Calculated properties

1. Ga2BaAs2O7 in Pnma: HSE06 theoretical band gap 4.65 eV
2. Zn2SiTe4 in Pnma: r²SCAN theoretical band gap 1.29 eV
3. Zn3As2O6 in P21/c: HSE06 theoretical band gap 5.15 eV
4. TlBiF4 in P21/m: PBE0 theoretical band gap 5.59 eV
5. LiHgBr3 in Pnma: HSE06 theoretical band gap 3.12 eV
6. Be2PN3 in Cmc21: HSE06 theoretical band gap 6.32 eV
7. ThAg2Ba2Se5 in C2/m: HSE06 theoretical band gap 1.70 eV
8. Ga3K in I-4m2: DD-RSH-CAM with spin-orbit coupling theoretical band gap 0.39 eV
9. Ge2Te3 in C2/c: HSEsol theoretical band gap 1.41 eV
10. Ag3Ga3SiS8 in P-4: HSE06 theoretical band gap 2.85 eV
11. Ga2ZnGeN4 in I-42m: HSE06 theoretical band gap 2.99 eV [experimental value: Ga2ZnGeN4 (alloy, P63mc): band gap 3.02 eV]
12. weberite-type Na2Te2O7: r2SCANh theoretical band gap 2.59 eV
13. LiSiS2 in P2/c: HSE06 theoretical band gap 3.70 eV
14. GaZn2NaSe4 in I-42m: G0W0 with spin-orbit coupling theoretical band gap 2.72 eV
15. cubic perovskite thallium cadmium trifluoride: HSE06 theoretical band gap 5.43 eV
16. Cu2PbSiS4 in P3221: HSE06+D3 theoretical band gap 2.30 eV [experimental value: Cu2PbSiS4 (α, trigonal): band gap 1.69 eV]